{"formula": "Zn4Sr", "sg": "Cmcm, orthorhombic", "case": "spin-restricted", "xc": "r2SCAN", "mean atomic volume [Å^3/atom]": 20.0}
{"formula": "Sc2S3-type lutetium sesquiselenide", "xc": "r2SCAN", "mean atomic volume [Å^3/atom]": 27.1}
{"formula": "Mn2FeTaO6", "sg": "R3", "xc": "r2SCAN+U", "mean atomic volume [Å^3/atom]": 11.2}
{"formula": "CoNdGe3", "sg": "I4mm, tetragonal", "xc": "r2SCAN", "mean atomic volume [Å^3/atom]": 18.1}
{"formula": "BeGeAs2", "sg": "I-42d, tetragonal", "xc": "HSE06+D3", "mean atomic volume [Å^3/atom]": 18.9}
{"formula": "CdMgGe2As4", "sg": "I-4, tetragonal", "xc": "r2SCAN", "mean atomic volume [Å^3/atom]": 24.9}
{"formula": "SnCd2Ag2Se5", "sg": "C2/m, monoclinic", "xc": "r2SCAN+rVV10", "mean atomic volume [Å^3/atom]": 22.2}
{"formula": "Cu4S3I", "sg": "Pmn21", "xc": "r2SCAN+rVV10", "mean atomic volume [Å^3/atom]": 19.1}
{"formula": "Ru3NiBa12O28", "sg": "P1, triclinic", "xc": "r2SCAN", "mean atomic volume [Å^3/atom]": 15.8}
{"formula": "Al6Ge5", "sg": "R-3c", "xc": "r2SCAN", "mean atomic volume [Å^3/atom]": 20.1}
{"formula": "Bi17In6GaO36", "sg": "P1", "xc": "r2SCANh", "mean atomic volume [Å^3/atom]": 16.2}
{"formula": "ZrCaGe2O7", "sg": "C2/c, monoclinic", "xc": "r2SCAN", "mean atomic volume [Å^3/atom]": 13.5}
{"formula": "Ga3Ni2Nd3", "sg": "Cmcm, orthorhombic", "xc": "r2SCAN", "mean atomic volume [Å^3/atom]": 20.9}
{"formula": "LaNiCd", "sg": "P-62m", "xc": "r2SCAN", "mean atomic volume [Å^3/atom]": 22.0}
{"formula": "Ir5Ge7", "sg": "I4mm", "xc": "r2SCAN", "mean atomic volume [Å^3/atom]": 16.5}
{"formula": "K2Pd3Se4", "sg": "Fddd", "xc": "r2SCAN", "mean atomic volume [Å^3/atom]": 25.8}
{"formula": "CsMoN2", "sg": "Pbcm", "xc": "r2SCAN", "mean atomic volume [Å^3/atom]": 20.4}
{"formula": "AlGe", "sg": "Pnnm, orthorhombic", "xc": "r2SCAN", "mean atomic volume [Å^3/atom]": 21.4}
{"formula": "SnAc2I2", "sg": "R-3m, rhombohedral", "xc": "r2SCAN+rVV10", "mean atomic volume [Å^3/atom]": 44.0}
{"formula": "lithium beryllium silicate", "sg": "C2221, orthorhombic", "observed": "Li2BeSiO4 (Pc): volume 8.88 Å³/atom (diffraction)", "xc": "r2SCAN", "mean atomic volume [Å^3/atom]": 9.0}
{"formula": "Mo4UNa4O16", "sg": "I41/a, tetragonal", "xc": "r2SCAN", "mean atomic volume [Å^3/atom]": 15.1}
{"formula": "MoNpBa2O6", "sg": "I4/m, tetragonal", "xc": "r2SCAN+U", "mean atomic volume [Å^3/atom]": 15.2}
{"formula": "ErCu4Be", "sg": "P-6m2", "xc": "r2SCAN", "mean atomic volume [Å^3/atom]": 13.8}
{"formula": "Sc2Te5O13", "sg": "P-1, triclinic", "xc": "r2SCAN+D4", "mean atomic volume [Å^3/atom]": 14.1}
{"formula": "lanthanum metaborate", "sg": "C2/c, monoclinic", "observed": "volume 10.53 Å³/atom (diffraction)", "xc": "r2SCAN+rVV10", "mean atomic volume [Å^3/atom]": 10.4}
{"formula": "strontium monoaluminate", "sg": "C2, monoclinic", "observed": "SrAl2O4 (P21): volume 13.71 Å³/atom (diffraction)", "xc": "r2SCAN", "mean atomic volume [Å^3/atom]": 13.8}
{"formula": "Ti16Zn16O47S", "sg": "P1, triclinic", "xc": "r2SCANh", "mean atomic volume [Å^3/atom]": 10.3}
{"formula": "CdBiO2Br", "sg": "I4mm, tetragonal", "xc": "r2SCAN+rVV10", "mean atomic volume [Å^3/atom]": 18.7}
{"formula": "ZnIn2TeS3", "sg": "Pm", "xc": "r2SCAN+rVV10", "mean atomic volume [Å^3/atom]": 25.3}
{"formula": "Ni4LiSb12", "sg": "Im-3, cubic", "xc": "r2SCAN+rVV10", "mean atomic volume [Å^3/atom]": 22.8}
{"formula": "Zr2RhAu5", "sg": "P4mm", "case": "no spin", "xc": "r2SCAN", "mean atomic volume [Å^3/atom]": 18.1}
{"formula": "AlSc3Si2", "sg": "Cmcm, orthorhombic", "xc": "r2SCAN", "mean atomic volume [Å^3/atom]": 19.1}